{"formula": "Mg2Cu3Be", "sg": "P63/mmc", "xc": "DFT-PBEsol", "average volume per atom [A^3/atom]": 13.2}
{"formula": "AlSbO3", "sg": "P6322", "xc": "r2SCAN+rVV10", "average volume per atom [A^3/atom]": 13.9}
{"formula": "KRu4Sb12", "sg": "Im-3", "xc": "DFT (r2SCAN)", "average volume per atom [A^3/atom]": 24.2}
{"formula": "MgNiIrIn", "sg": "F-43m", "xc": "DFT-PBEsol", "average volume per atom [A^3/atom]": 15.0}
{"formula": "CsSn7Se12S2", "sg": "P-3", "xc": "r2SCAN+rVV10", "average volume per atom [A^3/atom]": 35.7}
{"formula": "Mg3In2Cl8", "sg": "P-3m1", "xc": "r2SCAN+rVV10", "average volume per atom [A^3/atom]": 27.0}
{"formula": "Mg5Cd3GaSe9", "sg": "P1", "xc": "HSEsol", "average volume per atom [A^3/atom]": 26.6}
{"formula": "Ti5N4", "sg": "C2/c", "xc": "DFT (r2SCAN)", "average volume per atom [A^3/atom]": 10.5}
{"formula": "Ba2Sr2ZrW3O6N6", "sg": "C2", "xc": "r2SCAN+rVV10", "average volume per atom [A^3/atom]": 13.4}
{"formula": "Cu2ZrI6", "sg": "Pc", "xc": "r2SCAN+D4", "average volume per atom [A^3/atom]": 36.1}
{"formula": "InS", "sg": "I4/mcm", "measured": "InS (Pnnm): volume = 23.29 Å³/atom (diffraction)", "xc": "r2SCAN+rVV10", "average volume per atom [A^3/atom]": 24.9}
{"formula": "Sr5V3O13", "sg": "P63/m", "xc": "r2SCANh", "average volume per atom [A^3/atom]": 15.4}
{"formula": "KNa5Ra3Ba6Hg3As6S6", "sg": "P31m", "xc": "DFT (r2SCAN)", "average volume per atom [A^3/atom]": 32.6}
{"formula": "AlZr3GeSiSe3", "sg": "Pm", "xc": "DFT (r2SCAN)", "average volume per atom [A^3/atom]": 19.1}
{"formula": "Y5SiS4", "sg": "I4/m", "xc": "DFT (r2SCAN)", "average volume per atom [A^3/atom]": 22.0}
{"formula": "Zr2InN", "sg": "P63/mmc", "xc": "DFT (r2SCAN)", "average volume per atom [A^3/atom]": 17.5}